DFT results

DFT (r2SCAN) gives CmW4C4 (I4/m) a cell volume per atom of 12.7 Å³/atom.
PBEsol+DMFT at 600 K gives cubic copper magnesium oxide Cu2MgO4 (#227) (double counting: following, kelvin: 600) a magnetic-ion character at the poorer band edge in DMFT, set to 0 if gapless or if a wide band determines the gap of 38 %.
In experiments on LaPO4 (P21/c), the volume is 12.66 Å³/atom (diffraction). DFT (r2SCAN) predicts that orthorhombic LaPO4 (#63) has a cell volume per atom of 14.0 Å³/atom.
HSEsol gives rhombohedral magnesium cadmium sulfide Mg4CdS5 (#166) a formation energy from the elements of -1.43 eV atom⁻¹.
PET-OMAD, anharmonic (SCPH), static frequency at 300 K, on a structure that the potential relaxed and DFT didn't gives BaSc2F8 (Fm-3m) (temperature: 300) a static frequency of the lowest-lying zone-centre optic mode at room temperature by SCPH with a machine-learning interatomic potential of -9 1/cm.
r2SCAN+rVV10 gives CsCo2NbO6 (C2/m) a crystallographic density Dx of 4.80 g/cm³, a formation energy with respect to competing phases of 104 meV atom⁻¹ and an atomization energy per atom of 5.44 eV atom⁻¹.
r2SCAN+U gives orthorhombic cesium iron fluoride CsFe2F7 (#26) a crystallographic density Dx of 4.04 g/cm³ and a formation energy with respect to competing phases of 3 meV atom⁻¹.
r2SCAN+rVV10 gives BaCaTe2 (P4/nmm) a crystallographic density Dx of 4.73 g/cm³, a formation energy with respect to competing phases of 61 meV atom⁻¹ and an atomization energy per atom of 4.32 eV atom⁻¹.